Calculated properties

muriate of potash (KCl), (110)-oriented slab, thickness of about 8 Å, with substitution of the outermost K by Rb; HSE; calculated band gap: 5.22 eV
elemental silver (Ag), (0001)-oriented slab, thickness of about 14 Å, with substitution of the outermost Ag by Fe; PW91; calculated band gap: 0.00 eV
SrHfC3N6 [R3, #146], lanthanum substituting for strontium, 1-in-4 replacement; MACE-MPA-0 (machine-learned potential); substitution energy: -0.66 eV
AlIn5TeSe3S2, two-dimensional crystal; SevenNet-0 (machine-learned potential) (remark: doubtful: the cell and its end members may not have kept one structure); energy of mixing from In6TeSe3S2 and Al6TeSe3S2 as such sheets: -1.468 meV/atom
InGaSSe [R3m, #160], two-dimensional crystal, number of layers: 2; PBE+D3(BJ); calculated band gap: 1.18 eV
Ba2F2BrI [P4mm, #99]; r²SCAN; calculated band gap: 4.90 eV
WMoN2 [P63/mmc, #194]; r²SCAN; lattice constant a: 2.853 Å; lattice constant c: 11.49 Å
Ti3O [P-31c, #163], neutral oxygen vacancy (site 2 of 2), 48-atom simulation cell; r2SCAN+rVV10; calculated gap between filled and empty levels: 0.000 eV
SnCSi22 [Amm2]; GGA-PBEsol; formation energy: 0.07 eV/atom
titanium(IV) sulfide (TiS2) [I-42d, #122]; GGA-PBEsol; volume: 24.2 Å³/atom; vs lab value: TiS2 (C2/m): volume 39.12 Å³/atom (diffraction)
Al2AsP [P3m1, #156], (11-20) slab, slab thickness = 9.8 Å; HSE06@PBE; calculated smallest direct gap: 2.458 eV
In4TeS3 [Pm, #6]; PET-OMAD-S (machine-learned potential) (remark: doubtful: it relaxed to a cell whose proportions differ from the given one's by over 8%); volume: 25.3 Å³/atom